DFT results

chromium iron niobium oxide CrFeNb2O8 (#44) by r2SCAN → magnetic moment 0.17 μB per atom
strontium magnesium nitride SrMg2N2 (#164), -3.6% biaxial strain in the (0001) plane by PBE → static εr 20.2
indium vanadium oxide InVO4 (#65) by vdW-DF-C09 → volume per atom 11.4 Å³/atom; vs measured: InVO4 (Cmcm): volume = 13.53 Å³/atom (diffraction)
In2STe2, sheet by PBE → nearest-neighbor distance averaged over all atoms 2.822 Å, geometric thickness (center to center of the outermost atoms) 6.874 Å, lattice parameter a 4.106 Å, mean first-shell distance ⟨R⟩ for the In site 2.869 Å